1. Mg2SnSiO6 (R3, rhombohedral), [0001] axis strained uniaxially by +2.4%: GGA-PBE mean transverse strain ε_trans -0.321 %
2. HfZrTi2O8 (Pm, monoclinic), ε_biax = +0.8% in the (001) plane: GGA-PBE maximum distance from Hf to its first-shell neighbors 2.079 Å, perpendicular strain ε⊥ along the (001) normal -1.237 %
3. Co2NiSi6 (P-3m1, trigonal), 12 GPa: SevenNet-0 (machine-learned potential) atomic volume 12.2 Å^3/atom
4. HfTi2N3 (P-3m1, trigonal), ε_biax = -1.6% in the (11-20) plane: GGA-PBEsol E_strain 10.00 meV per atom, average in-plane stress (σxx + σyy)/2 (tensile > 0) -10.08 GPa
5. SnGe (Imm2), -1% uniaxial strain along [010]: r²SCAN length of lattice vector a 4.327 Å, lattice parameter b 4.291 Å, c 18.54 Å, calculated density 5.539 g cm⁻³, average distance from each atom to its closest neighbor 2.611 Å, min. Ge–1NN distance 2.544 Å
6. Zr4Al3C6 (P63/mmc), +2% uniaxial strain along [11-20]: r²SCAN D(E) averaged from about 0.4 eV below to about 0.4 eV above EF 0.086 states/eV per atom, E_strain 5.806 meV per atom, uniaxial stress (tension positive) 7.557 GPa
7. tantalum monosulfide (P-6m2, hexagonal): LDA D(E) averaged from about 0.2 eV below to about 0.2 eV above EF 0.573 states/eV per atom, Fermi-surface average of vF 6.660 10⁵ m/s
8. ZrTa2Si6 (C222), -2.4% biaxial strain in the (010) plane: r²SCAN atomic volume 14.5 Å^3/atom
9. alpha-molybdenum ditelluride, ε_biax = +1.5% in the (0001) plane: rev-vdW-DF2 hole effective mass (harmonic mean over directions) 1.296 m0, E_strain 5.025 meV per atom, average in-plane stress (σxx + σyy)/2 (tensile > 0) 2.147 GPa
10. Sr2ZrPbO6 (Pmm2, orthorhombic): SCAN electron band mass 0.30 m0
11. zirconium nitride fluoride (F-43m, cubic), [001] axis strained uniaxially by +0.5%: GGA-PBEsol lowest ω_opt(Γ) (< 0 if imaginary) 255.2 cm^-1, mean clamped-ion dielectric constant 6.838
12. CaFe2OS2 (Pmmn): SevenNet-0 (machine-learned potential) lowest ω_opt(Γ) (< 0 if imaginary) -25.09 cm^-1
13. boron nitride (P-6m2, hexagonal), ε = +3% along [11-20], all other strain components zero: GFN1-xTB (tight binding) calculated minimum direct band gap 3.856 eV [measured: BN (hexagonal (h-BN), P63/mmc): smallest direct gap = 6.45 eV (film, doped, 300 K, photocurrent excitation spectroscopy)]
14. PdNiGe2 (Pmn2_1, orthorhombic), ε_biax = -1.6% in the (010) plane: GGA-PBE maximum distance from Ge to its first-shell neighbors 2.931 Å, perpendicular strain ε⊥ along the (010) normal 2.129 %
15. tin selenide, atomically thin sheet, biaxially strained in plane by +4.8%: HSE06@PBE valence band maximum below the vacuum level 5.21 eV
16. K6Si2O7 (P2_1/c, monoclinic), 8 GPa: r²SCAN atomic volume 15.0 Å^3/atom [measured: K6Si2O7 (P21/c) at ambient pressure: volume = 17.05 Å³/atom (diffraction)]